DFT results

cubic stannic oxide in Pa-3, No. 205 by r2SCAN meta-GGA -> r2SCAN electronic dielectric constant 4.77; vs measured: SnO2 (P42/mnm): electronic permittivity = 4.05 (average over crystal directions)
pseudocubic cadmium indium selenide by r2SCAN meta-GGA -> r2SCAN electronic dielectric constant 6.69
rutile germanium oxide by r2SCAN meta-GGA -> r2SCAN electronic dielectric constant 3.99; vs measured: electronic permittivity = 4.4 (along c)
Ca3F2O12Ta4 in R-3m, No. 166 by r2SCAN meta-GGA -> r2SCAN electronic dielectric constant 4.14
BaCu2SeTe in Pnma, No. 62 by r2SCAN meta-GGA -> r2SCAN electronic dielectric constant 9.81
O6PbSn2 in P42/mnm, No. 136 by r2SCAN meta-GGA -> r2SCAN electronic dielectric constant 5.02
MgO6PdTe in P42nm, No. 102 by r2SCAN meta-GGA -> r2SCAN electronic dielectric constant 6.59
Cd2Ga2Te5 in C2 by r2SCAN meta-GGA -> r2SCAN electronic dielectric constant 8.47
Cd3SF4 in R-3m by r2SCAN meta-GGA -> r2SCAN electronic dielectric constant 4.10
Al2TeO6 in Pnma by r2SCAN meta-GGA -> r2SCAN electronic dielectric constant 3.31
Al10Cu3GaO18 in C2/m, No. 12 by r2SCAN meta-GGA -> r2SCAN electronic dielectric constant 3.83
GeOsS in P212121, No. 19 by r2SCAN meta-GGA -> r2SCAN electronic dielectric constant 16.59
RbCu2PaS4 in C2/m by r2SCAN meta-GGA -> r2SCAN electronic dielectric constant 6.05
Li3Ag14IBr18 in Cm by r2SCAN meta-GGA -> r2SCAN electronic dielectric constant 4.13
zinc tellurite in Pnma, No. 62 by r2SCAN meta-GGA -> r2SCAN electronic dielectric constant 5.04
B3Ga2O9Tl in Cc, No. 9 by r2SCAN meta-GGA -> r2SCAN electronic dielectric constant 3.76
Ga3N3OZn in P1, No. 1 by r2SCAN meta-GGA -> r2SCAN electronic dielectric constant 5.18
Ba2BrP7 in P21/m, No. 11 by r2SCAN meta-GGA -> r2SCAN electronic dielectric constant 6.03
rubidium perrhenate in I41/a, No. 88 by r2SCAN meta-GGA -> r2SCAN electronic dielectric constant 2.57
O11V2W2 in P-1, No. 2 by r2SCAN meta-GGA -> r2SCAN electronic dielectric constant 5.03
InGeSiAs in I212121 by r2SCAN meta-GGA -> r2SCAN electronic dielectric constant 14.71
YAP (yttrium monoaluminate) by r2SCAN meta-GGA -> r2SCAN electronic dielectric constant 3.84; vs measured: electronic permittivity = 3.677 (orthorhombic distorted perovskite (Pbnm), single crystal, along a, 300 K, spectroscopic ellipsometry)
BiNaSe2 in I41/amd, No. 141 by r2SCAN meta-GGA -> r2SCAN electronic dielectric constant 19.94
tausonite (strontium titanium oxide) by r2SCAN meta-GGA -> r2SCAN electronic dielectric constant 5.64; vs measured: electronic permittivity = 6.1 (from refractive index squared)
cubic perovskite strontium metagermanate by r2SCAN meta-GGA -> r2SCAN electronic dielectric constant 4.28
tribarium silicate in I4/mcm, No. 140 by r2SCAN meta-GGA -> r2SCAN electronic dielectric constant 3.55
Hg2CdZnS4 in Pmm2 by r2SCAN meta-GGA -> r2SCAN electronic dielectric constant 7.37
CdLi2SnTe4 in I-42m, No. 121 by r2SCAN meta-GGA -> r2SCAN electronic dielectric constant 6.96
MgCd3S4 in P-43m by r2SCAN meta-GGA -> r2SCAN electronic dielectric constant 4.94
bismuthinite (bismuth trisulfide) by r2SCAN meta-GGA -> r2SCAN electronic dielectric constant 11.86; vs measured: electronic permittivity = 10.9 (orthorhombic)
AlB3O9Tl2 in C2/c, No. 15 by r2SCAN meta-GGA -> r2SCAN electronic dielectric constant 4.05
GeOSi3 in P3, No. 143 by r2SCAN meta-GGA -> r2SCAN electronic dielectric constant 9.32